Simulation summary

[DFT-r2SCAN] VHfN2 (P4/mmm, no. 123): DOS within ~0.2 eV of E_F = 0.345 states/eV per atom, avg. Fermi velocity v_F = 4.627 10⁵ m/s
[DFT-r2SCAN] ZrHf4N5 (Immm, no. 71), (001) biaxial strain, ε = +0.5%: DOS within ~0.2 eV of E_F = 0.281 states/eV per atom, E_strained − E_unstrained = 0.857 meV per atom, average in-plane stress (tensile positive) = 2.609 GPa
[DFT (LDA)] ZrTe2, sheet, on the lattice of TiTe2: DOS within ~0.2 eV of E_F = 0.501 states/eV per atom
[WC] ZrHf3C4 (Pm-3m, no. 221), cell parameters taken from Hf3TaC4: DOS within ~0.2 eV of E_F = 0.128 states/eV per atom
[rSCAN] NiPtFeMn (Pmmm, no. 47): DOS within ~0.2 eV of E_F = 0.528 states/eV per atom, degree of spin polarisation around E_F = -31.59 %, highest spin moment of any atom = 3.715 μ_B
[DFT-PBE] dicobalt phosphide (Co2P) (Fm-3m, no. 225), (001) biaxial strain, ε = +0.75%: DOS within ~0.2 eV of E_F = 0.516 states/eV per atom, avg. Fermi velocity v_F = 4.942 10⁵ m/s
[AM05] NiPdB2 (Pmn2_1, no. 31), cell parameters taken from FeNiB2: DOS within ~0.2 eV of E_F = 0.331 states/eV per atom
[DFT-PBE] bismuth nickel oxide (BiNiO3) (R3c, no. 161): DOS within ~0.2 eV of E_F = 0.369 states/eV per atom, degree of spin polarisation around E_F = 3.39 %, highest spin moment of any atom = 0.546 μ_B [experimental value: BiNiO3 (P-1): ordered moment = 1.76 μB (for Ni, 5 K, neutron powder diffraction)]
[DFT-PBEsol] CoPtFe2 (Pmmm, no. 47), cell parameters taken from Fe2PtPd: DOS within ~0.2 eV of E_F = 1.076 states/eV per atom, avg. Fermi velocity v_F = 2.948 10⁵ m/s, degree of spin polarisation around E_F = -69.36 %, highest spin moment of any atom = 2.854 μ_B
[DFT-PBE] TaNbC (P3m1), +1.5% biaxial strain in the (0001) plane, other dimensions held: DOS within ~0.2 eV of E_F = 0.303 states/eV per atom
[TPSS] VTi2C3 (Immm, no. 71): DOS within ~0.2 eV of E_F = 0.326 states/eV per atom
[DFT-PBEsol] Cu5Mo2Ti3 (P3m1, no. 156): DOS within ~0.2 eV of E_F = 0.954 states/eV per atom
[DFT-PBEsol] SnMg3 (Pm-3m, no. 221): DOS within ~0.2 eV of E_F = 0.401 states/eV per atom, avg. Fermi velocity v_F = 9.510 10⁵ m/s, isotropic shear modulus μ (Hill approximation) = 25.70 GPa, isotropic Young's modulus in the Voigt–Reuss–Hill (VRH) scheme = 64.94 GPa, elastic tensor component C11 = 82.82 GPa, elastic tensor component C12 = 27.19 GPa
[DFT-PBE] WTaC (C2/m, no. 12): DOS within ~0.2 eV of E_F = 0.368 states/eV per atom
[DFT-PBEsol] NiCoRuSi6 (Imm2, no. 44): DOS within ~0.2 eV of E_F = 0.345 states/eV per atom
[DFT-PBE] NiPt2ZrSi4 (Pm, no. 6), uniaxial [001] strain of +2.4%: DOS within ~0.2 eV of E_F = 0.573 states/eV per atom, E_strained − E_unstrained = 2.287 meV per atom, applied uniaxial stress (σ > 0 for tension) = 1.656 GPa